Computed values

MoSSe (P-3m1, trigonal) / optB88-vdW / volume: 19.9 Å³ per atom
Bi3Ga2SbTl2 (Pm, monoclinic) / PET-OMat-S (machine-learned potential) / volume: 30.9 Å³ per atom
HfMoN2 (P-3m1, trigonal) / MACE-MPA-0 (machine-learned potential) / volume: 11.3 Å³ per atom
C4MnTm2 (Ibam, orthorhombic) / PBE / volume: 12.6 Å³ per atom
Hg2SSe (R3m) / PBEsol / volume: 27.2 Å³ per atom
AlAs2In2Sb (P3m1, trigonal), (0001) biaxial strain, ε = +0.8% / PET-OMat-S+D3(BJ) (machine-learned potential) / volume: 28.8 Å³ per atom
ε-FeHO2 / SevenNet-0 (machine-learned potential) / volume: 8.6 Å³ per atom [experimental value: volume = 8.19 Å³/atom (diffraction)]
SbScSe2Te (R3m, rhombohedral) / PBE+D3(BJ) / volume: 26.3 Å³ per atom
InGaMgO4 (R3m), +1.5% biaxial strain in the (0001) plane / PBEsol / volume: 11.9 Å³ per atom
CaO6SrTi2 (P4/mmm, tetragonal) / PW91 / volume: 12.0 Å³ per atom
PSbSiZn (I2_12_12_1, orthorhombic) / PBEsol / volume: 22.6 Å³ per atom
RuNi3Si2 (P-3m1) / PET-OMat-S (machine-learned potential) / volume: 11.5 Å³ per atom
GeLa2MoN4 (P-6m2, hexagonal) / LAK / volume: 15.2 Å³ per atom
BaO6SrZr2 (Amm2, orthorhombic), (001) biaxial strain, ε = +3.6% / rigid-ion Morse (force field) (remark: doubtful) / volume: 15.2 Å³ per atom
Al2As3In4N3 (Pmm2, orthorhombic) / PET-OMAD-S (machine-learned potential) / volume: 19.1 Å³ per atom
N5Nb2Ta2Ti (C2/m, monoclinic), (001) biaxial strain, ε = +0.5% / PBE / volume: 10.7 Å³ per atom
Al8GeMn2 (P2_1/c, monoclinic) / PBE / volume: 16.0 Å³ per atom
orthorhombic-I ZrO2 (Pbca) / rigid-ion Morse (force field) / volume: 11.9 Å³ per atom [experimental value: ZrO2 (P21/c): volume = 11.74 Å³/atom (diffraction)]
B7InN8 (Cm, monoclinic) / r2SCAN+D3(BJ) / volume: 11.1 Å³ per atom
tetragonal barium peroxide / WC / volume: 16.3 Å³ per atom [experimental value: volume = 16.52 Å³/atom (diffraction)]
GeSn5 (F222, orthorhombic), (001) biaxial strain, ε = -2% / PBEsol / volume: 24.8 Å³ per atom
I2P2Sb2Zn (R3m, rhombohedral) / LDA / volume: 28.1 Å³ per atom
BInNP (P3m1, trigonal) / PBE+SOC / volume: 14.1 Å³ per atom
Mn3TeO6 (manganese orthotellurate) (R-3, rhombohedral) / PET-OMat-S (machine-learned potential) (remark: not the ground state) / volume: 12.7 Å³ per atom [experimental value: volume = 12.11 Å³/atom (293 K, diffraction)]